First-principles data

Q: What does hybrid DFT (HSE06) give for Ta4W2Mo3 (P-3m1, #164) (remark: doubtful: it includes the strain energy of another functional's geometry)?
A: The energy of formation is -0.2 eV/atom.

Task: estimate the DFT (r2SCAN) result for Sr3ZnN (Pm-3m, #221).
Answer: energy of formation -0.4 eV/atom

Q: What does DFT (PBEsol) give for SnAsS3 (R-3, #148) (remark: doubtful: it includes the strain energy of another functional's geometry)?
A: The energy of formation is -0.1 eV/atom.

Task: estimate the DFT (r2SCAN) result for SrMnIrP2 (I-4m2, #119).
Answer: energy of formation -0.8 eV/atom

Task: estimate the DFT (PBEsol) result for AgGeBi (P3m1).
Answer: energy of formation 0.2 eV/atom

Task: estimate the hybrid DFT (HSE06) result for Cu3SbSe4 (I-42m) (remark: doubtful: it includes the strain energy of another functional's geometry).
Answer: energy of formation -0.3 eV/atom
Experimentally, it has a formation enthalpy of -178.6 kJ/mol (powder, 298 K, EMF).

Q: What does MACE-MPA-0 (machine-learned potential) give for KNaSbH (P3m1, #156)?
A: The energy of formation is -0.3 eV/atom.

Task: estimate the DFT (PBEsol) result for KNaMgSiS4 (I222).
Answer: energy of formation -1.2 eV/atom

Task: estimate the DFT-LDA result for AgTlS (P-6m2, #187).
Answer: energy of formation -0.2 eV/atom
When AgTlS (phase not stated) is measured, the formation enthalpy is -73.3 kJ/mol (298 K, EMF).

Q: What does DFT (r2SCAN) give for ZnTl2SnAs4 (I-42m, #121)?
A: The energy of formation is -0.1 eV/atom.

Q: What does BEEF-vdW give for Sc2SbBi (P63/mmc)?
A: The energy of formation is -0.8 eV/atom.

Task: estimate the MS0 result for Li3SiF7 (Cm, #8) (remark: doubtful: it includes the strain energy of another functional's geometry).
Answer: energy of formation -3.0 eV/atom